DFT results

Q: What does HSE06 give for tetragonal Ga2NiFe5 (I4/mmm)?
A: The magnetization M is 1.90 Bohr magnetons per atom.

Q: What does HSE06 give for rhombohedral GaIr3YGd (R3m) (at 12 GPa)?
A: The magnetization M is 1.18 Bohr magnetons per atom.

Q: What does PBEsol+SOC give for spinel V2MgO4 (Fd-3m) (biaxial ε_∥ = +1%, (001) plane) (remark: not the ground state)?
A: The magnetization M is 0.55 Bohr magnetons per atom.

Q: What does r2SCAN+rVV10 give for CoPt3 (Pm-3m) (+3% biaxial strain in the (001) plane) (remark: doubtful: the run may have ended in a false, metastable or unconverged electronic or spin state)?
A: The magnetization M is 0.85 Bohr magnetons per atom.
In experiments on unstrained Co0.25Pt0.75 (Pm-3m), the saturation moment per atom is 0.7 μB.